Simulation summary

monoclinic Zn3P2O8 (C2/c), uniaxial strain ε = -2.4% along [001]; DFT-PBE; volume: 13.6 Å³ per atom [lab value: unstrained Zn3P2O8 (C2/c): volume 12.80 Å³/atom (diffraction)]